formula & space group & case & functional & remark & result & experimental value \\
\hline
tetragonal SnO & - & free-standing 2D crystal, 1 layer & DFT-LDA & - & E$_{vac}$ − E$_{VBM}$ 5.68 eV & SnO (P4/nmm): ionisation energy = 4.65 eV (film, p-type, measured in air, photoelectron spectroscopy in air) \\
YNaOS & P3m1 & (11-20) surface, 4.2 Å film & DFT (PBEsol) & - & E$_{vac}$ − E$_{CBM}$ 2.20 eV & - \\
VTiHf$_{2}$O$_{8}$ & Pm, no. 6 & neutral oxygen vacancy defect (site 6 of 8), 24-atom cell & DFT (PBEsol) & - & average nearest-neighbor outward relaxation at the defect site -0.093 Å; maximum host-atom displacement Δr$_{max}$ 0.188 Å & - \\
ZnTa$_{2}$Si & Pmmm, no. 47 & - & MACE-MPA-0 (machine-learned potential) & - & cell volume per atom 15.4 A^3/atom & - \\
wurtzite ZnS & P63mc & (11-20) surface, 3.8 Å film & DFT (PBE) & - & E$_{vac}$ − E$_{CBM}$ 3.08 eV & ZnS (cubic, F-43m): electron affinity = 3.9 eV (298 K) \\
PdPtSi$_{2}$ & Pmc2$_{1}$, no. 26 & (010) surface, 12.2 Å film & DFT (PBE) & - & surface energy 1.88 J/m2 & - \\
PtPdSi & P$\bar{6}$2m, no. 189 & - & DFT (PBE) & doubtful: it includes the strain energy of another functional's geometry & formation energy per atom -0.70 eV per atom & - \\
monoclinic ZrO$_{2}$ & P2$_{1}$/c, no. 14 & (001) surface, 5.3 Å film & DFT (PBE) & doubtful: the cells may differ in a second way, such as a distortion that only some of them made, so their differences needn't come from the stated change & computed bandgap energy 3.93 eV & bulk ZrO2 (P21/c): band gap = 5.5 eV \\
WTaSi$_{4}$ & F222, no. 22 & - & DFT (PBE) & - & cell volume per atom 14.3 A^3/atom & - \\
Ti$_{2}$Hf & C2/m, no. 12 & - & DFT-LDA & - & near-Fermi-level density of states (DOS, window half-width ≈ 0.2 eV) 1.133 states/eV per atom & - \\
NiRuSi$_{4}$ & C2/m, no. 12 & - & r2SCAN meta-GGA & - & computed bandgap energy 0.00 eV & - \\
SnZn$_{4}$Ge$_{3}$O$_{12}$ & Cm, no. 8 & - & rigid-ion Morse (force field) & - & cell volume per atom 14.5 A^3/atom & - \\
Cu$_{2}$KRbO$_{4}$ & Amm2, no. 38 & (010) surface, 9.4 Å film & DFT (PBEsol) & - & surface energy 0.22 J/m2 & - \\
In$_{6}$AsSb$_{5}$ & P3m1, no. 156 & neutral antisite antimony on the indium sublattice (site 6 of 6), 36-atom cell & DFT-LDA & doubtful & net spin magnetic moment per cell 0.199 μB; largest single-site spin moment (m$_{max}$) 0.042 μB & - \\
t-Te & - & (10$\bar{1}$1) surface, 9.5 Å film & PET-OMAD-S (machine-learned potential) & - & surface energy 0.10 J/m2 & - \\
PtIrGeSi & Pmn2$_{1}$, no. 31 & (010) surface, 11.0 Å film & DFT (PBEsol) & - & near-Fermi-level density of states (DOS, window half-width ≈ 0.2 eV) 0.535 states/eV per atom & - \\
SnSiO$_{4}$ & Cmmm, no. 65 & (010) surface, 12.7 Å film & DFT (PBE) & doubtful: it includes the strain energy of another functional's geometry & surface energy 1.01 J/m2 & - \\
Si$_{2}$SeS$_{3}$ & C2, no. 5 & - & DFT (PBE) & - & electron band mass 0.54 mₑ & - \\
CrCS & Pmn21 & - & DFT (PBEsol) & - & lattice parameter a 2.889 Å; lattice parameter b 5.219 Å; unit cell dimension c 4.272 Å; density ρ 4.954 g cm⁻³; mean distance to the closest neighbouring atom 1.801 Å; shortest interatomic distance d$_{min}$ 1.719 Å & - \\
rammelsbergite (NiAs$_{2}$) & - & (100) surface, 7.0 Å film & DFT (PBEsol) & - & vacuum work function 4.86 eV & - \\
Ga$_{2}$TeSe & Cm, no. 8 & free-standing 2D crystal, 1 layer & PBE+D3(BJ) & - & cleavage energy E$_{cl}$ 0.32 J/m2 & - \\
TiSiC$_{2}$ & P3m1, no. 156 & (11$\bar{2}$0) surface, 8.0 Å film & PW91 & - & E$_{vac}$ − E$_{CBM}$ 3.47 eV & - \\
Al$_{5}$Ni$_{3}$ & P4/mmm, no. 123 & - & DFT (PBEsol) & - & formation energy per atom -0.44 eV per atom & - \\
Ge$_{3}$Si$_{7}$ & R3m, no. 160 & neutral antisite silicon on the germanium sublattice (site 3 of 3), 30-atom cell, Si-rich & DFT-LDA & doubtful: it includes the strain energy of another functional's geometry & defect formation enthalpy ΔH$_{f}$ 0.11 eV & - \\
YNbO4 & P2/c & (001) surface, 10.6 Å film & DFT-LDA & - & computed bandgap energy 3.41 eV & bulk YNbO4 (monoclinic fergusonite, C2/c): band gap = 4.55 eV (powder, UV-vis diffuse reflectance) \\
SiGeC$_{2}$ & P4/mmm, no. 123 & (110) surface, 6.4 Å film & DFT (PBE) & doubtful & near-Fermi-level density of states (DOS, window half-width ≈ 0.2 eV) 0.414 states/eV per atom & - \\
AlAs & - & slab cut parallel to the (10$\bar{1}$0) plane, about 14 Å thick, with N for the outermost As & PBEsol+D3 & - & E$_{vac}$ − E$_{CBM}$ 3.92 eV & - \\
ZrHfSc$_{4}$Ba$_{2}$O$_{12}$ & Pm, no. 6 & - & DFT (PBE) & doubtful: it includes the strain energy of another functional's geometry & formation energy per atom -3.27 eV per atom & - \\
MoSeTe & P$\bar{3}$m1, no. 164 & free-standing 2D crystal, 1 layer & HSE06@PBE & doubtful & E$_{vac}$ − E$_{CBM}$ 3.05 eV & - \\
Bi$_{4}$SSe$_{5}$ & Pm, no. 6 & free-standing 2D crystal, 1 layer & HSE06@PBE & - & computed bandgap energy 1.49 eV & - \\
AlCuNi & Imm2, no. 44 & (010) surface, 9.8 Å film & DFT (PBEsol) & - & near-Fermi-level density of states (DOS, window half-width ≈ 0.2 eV) 0.527 states/eV per atom & - \\
CaF2 & Pnma & neutral Ca vacancy, 24-atom cell, F-rich & PW91 & doubtful: it includes the strain energy of another functional's geometry & defect formation enthalpy ΔH$_{f}$ 1.01 eV & - \\